Crystal  Symmetry  System  experiment  Functional  Remark  Result
3R-tantalum(IV) sulfide  -  -  -  r2SCAN+D3(BJ)  -  density of states within about 0.4 eV of the Fermi energy 0.611 states/eV per atom
PtRhIn₄  #59  2 + 2 superlattice  -  BLYP  doubtful: the k-mesh, or the interpolation on it, may be too coarse  density of states within about 0.4 eV of the Fermi energy 0.437 states/eV per atom
TiRh3  Pm-3m  -  -  DFT-HSE06  -  density of states within about 0.4 eV of the Fermi energy 0.583 states/eV per atom
AlB2-type chromium diboride  #191  -  ordered moment 0.5 μB (hexagonal C32 (AlB2-type), single crystal, for Cr, neutron scattering)  BEEF-vdW  -  density of states within about 0.4 eV of the Fermi energy 0.680 states/eV per atom; spin polarisation near the Fermi level 42.70 %; highest spin magnetic moment among all atomic sites 1.222 μB
Sc₂AsS  #166  -  -  DFT-r2SCAN  -  density of states within about 0.4 eV of the Fermi energy 0.382 states/eV per atom
PdRhAl₄  #123  1 + 1 superlattice  -  DFT-r2SCAN  -  density of states within about 0.4 eV of the Fermi energy 0.427 states/eV per atom
Au₂Zn₃Cu₃  #47  1 + 1 superlattice  -  PBEsol+D3(BJ)  -  density of states within about 0.4 eV of the Fermi energy 0.297 states/eV per atom
Nb5V5Pd2  Pmmm  1 + 1 superlattice  -  OFR2  -  density of states within about 0.4 eV of the Fermi energy 1.161 states/eV per atom
hexagonal close-packed tin  -  -  -  DFT-r2SCAN  -  density of states within about 0.4 eV of the Fermi energy 0.510 states/eV per atom
ordered Ir₂Si₀.₅Ge₀.₅  #26  1 + 1 superlattice  -  DFT-r2SCAN  -  density of states within about 0.4 eV of the Fermi energy 0.484 states/eV per atom
TiNbCo₄  #51  2 + 2 superlattice  -  vdW-DF-cx  -  density of states within about 0.4 eV of the Fermi energy 1.562 states/eV per atom; spin polarisation near the Fermi level -10.93 %; highest spin magnetic moment among all atomic sites 0.469 μB
MnFeNi₄Ga₂  #123  -  -  mBEEF  -  density of states within about 0.4 eV of the Fermi energy 0.424 states/eV per atom; spin polarisation near the Fermi level -17.82 %; highest spin magnetic moment among all atomic sites 3.669 μB
ordered CaPd₂Sn₀.₅Ge₀.₅Si  #99  2 + 2 superlattice  -  rMS-RPBEl  -  density of states within about 0.4 eV of the Fermi energy 0.487 states/eV per atom
BaPdRuSiGe  C222  1 + 1 superlattice  -  rSCAN  -  density of states within about 0.4 eV of the Fermi energy 0.347 states/eV per atom
CuAuNiSn₂  #156  -  -  optPBE-vdW  -  density of states within about 0.4 eV of the Fermi energy 0.364 states/eV per atom
tungsten diboride (WB₂)  #166  -  -  DFT-HSE06  -  density of states within about 0.4 eV of the Fermi energy 0.122 states/eV per atom
BaLa₂Fe  #160  -  -  HISS  -  density of states within about 0.4 eV of the Fermi energy 0.857 states/eV per atom
VZnAlGa  I-4m2  1 + 1 superlattice  -  DFT-HSE06  -  density of states within about 0.4 eV of the Fermi energy 0.353 states/eV per atom
hcp tantalum metal  #194  -  -  revTPSS  -  density of states within about 0.4 eV of the Fermi energy 1.318 states/eV per atom
ordered GeAs₀.₅P₀.₅  #38  1 + 1 superlattice  -  r2SCAN+rVV10  -  density of states within about 0.4 eV of the Fermi energy 0.230 states/eV per atom
In₂BPBi₂  #119  -  -  DFT-PBEsol  -  density of states within about 0.4 eV of the Fermi energy 0.255 states/eV per atom
NdPt2Si2  I4/mmm  -  -  DFT-PBEsol  -  density of states within about 0.4 eV of the Fermi energy 1.691 states/eV per atom; spin polarisation near the Fermi level 60.54 %; highest spin magnetic moment among all atomic sites 2.994 μB
LaRuAl₃  #221  -  -  N12  -  density of states within about 0.4 eV of the Fermi energy 0.467 states/eV per atom
TiNbC  #156  3 + 3 superlattice  -  DFT-PBEsol  -  density of states within about 0.4 eV of the Fermi energy 0.757 states/eV per atom
HfZrTi2Ge2  P4mm  1 + 1 superlattice  -  WC  -  density of states within about 0.4 eV of the Fermi energy 0.803 states/eV per atom
CoNiAlSi2  P2/c  2 + 2 superlattice  -  DFT-r2SCAN  -  density of states within about 0.4 eV of the Fermi energy 0.207 states/eV per atom
AgAu  Pm-3m  1 + 1 superlattice  -  DFT-PBEsol  -  density of states within about 0.4 eV of the Fermi energy 0.281 states/eV per atom
LiYbAg2Sb2  P-3m1  -  -  MS0  -  density of states within about 0.4 eV of the Fermi energy 0.137 states/eV per atom
Mn2CoNiSi2  P21/c  2 + 2 superlattice  -  DFT-HSE06  -  density of states within about 0.4 eV of the Fermi energy 0.288 states/eV per atom; spin polarisation near the Fermi level -18.88 %; highest spin magnetic moment among all atomic sites 3.597 μB
ordered PdIn₁.₅Ga₀.₅  #224  -  -  DFT-r2SCAN  doubtful  density of states within about 0.4 eV of the Fermi energy 0.322 states/eV per atom
Mo2NiPt  Pmm2  3 + 3 superlattice  -  DFT-HSE06  -  density of states within about 0.4 eV of the Fermi energy 0.527 states/eV per atom
ordered Zr₀.₅Ti₀.₅Te  #187  1 + 1 superlattice  -  WC  -  density of states within about 0.4 eV of the Fermi energy 0.389 states/eV per atom